At the r2SCAN+rVV10 level, RbMn3O6 [Cmcm, orthorhombic] shows a bulk modulus K of 65 GPa.
According to DFT (PBE), AlPO4 [Imm2, orthorhombic] has a volume per atom of 20.3 Å³/atom. When AlPO4 (P3221) is measured, the volume is 12.88 Å³/atom (298 K, diffraction).
According to r2SCAN meta-GGA, CsVCl3 [P63/mmc] has a ΔEf of -2.03 eV per atom.
According to r2SCAN meta-GGA, Mn2Ir4ZnGa [R-3m] has a ΔEf of -0.43 eV per atom.
At the a study of an altermagnet's splitting in HSE06 (with r2SCAN+rVV10's k-mesh correction) level, RbRu2O4F3 [C2, monoclinic] shows a HSE06 mean altermagnetic band splitting of 0.150 eV.
At the diffusion Monte Carlo on cohesion (with LDA's fixed nodes) level, anti-bixbyite Be3P2 shows a diffusion Monte Carlo cohesive energy of 3.63 eV per atom.
At the r2SCAN+rVV10 level, AgCuI2 [P-4m2, tetragonal] shows a bulk modulus K of 39 GPa.
According to HSE06 hybrid DFT, Cs2PtH4 [P42/mnm, tetragonal] has a calculated bandgap of 4.39 eV.